First-principles data

NaAu3HfTe4 (P-43m, #215)
functional: r²SCAN
mean atomic volume: 31.0 Å3/atom

Ni
functional: r²SCAN
mean atomic volume: 10.5 Å3/atom
expt.: volume = 10.94 Å³/atom (293 K, diffraction)

Ca4N2HBr (R-3m)
functional: PET-OMat-S+D3(BJ) (machine-learned potential)
mean atomic volume: 17.7 Å3/atom

SmS2 (P21/c, #14)
functional: PET-OMat-S (machine-learned potential)
mean atomic volume: 21.3 Å3/atom

Pb3GeO5 (P-43m, #215)
functional: r²SCAN
mean atomic volume: 17.1 Å3/atom
expt.: Pb3GeO5 (P21): volume = 16.69 Å³/atom (diffraction)

GeBi2Te4 (R-3m), +2% biaxial strain in the (10-10) plane
functional: rVV10
mean atomic volume: 34.8 Å3/atom
expt.: unstrained GeBi2Te4 (R-3m): volume = 29.61 Å³/atom (diffraction)

Fe2AsI (R3m, #160)
functional: GGA-PBEsol
mean atomic volume: 20.1 Å3/atom

Ba2AgPd3Al4 (P-4m2, #115)
functional: PET-OMAD-S (machine-learned potential)
mean atomic volume: 21.3 Å3/atom

SiNH6F (R3m, #160), at p = 2 GPa
functional: MACE-MPA-0+D3(BJ) (machine-learned potential)
mean atomic volume: 9.4 Å3/atom

N (P42/mnm, #136)
functional: rVV10
remark: doubtful: two programs disagree under rVV10
mean atomic volume: 19.7 Å3/atom

C5H10N10O2 (P-1, #2), at p = 1 GPa
functional: HSE06+D3
mean atomic volume: 9.6 Å3/atom
expt.: C5H10N10O2 (P-1) at ambient pressure: volume = 10.41 Å³/atom (100 K, diffraction)

CaPdP (P63/mmc), +1% biaxial strain in the (10-10) plane
functional: GGA-PBEsol
mean atomic volume: 19.7 Å3/atom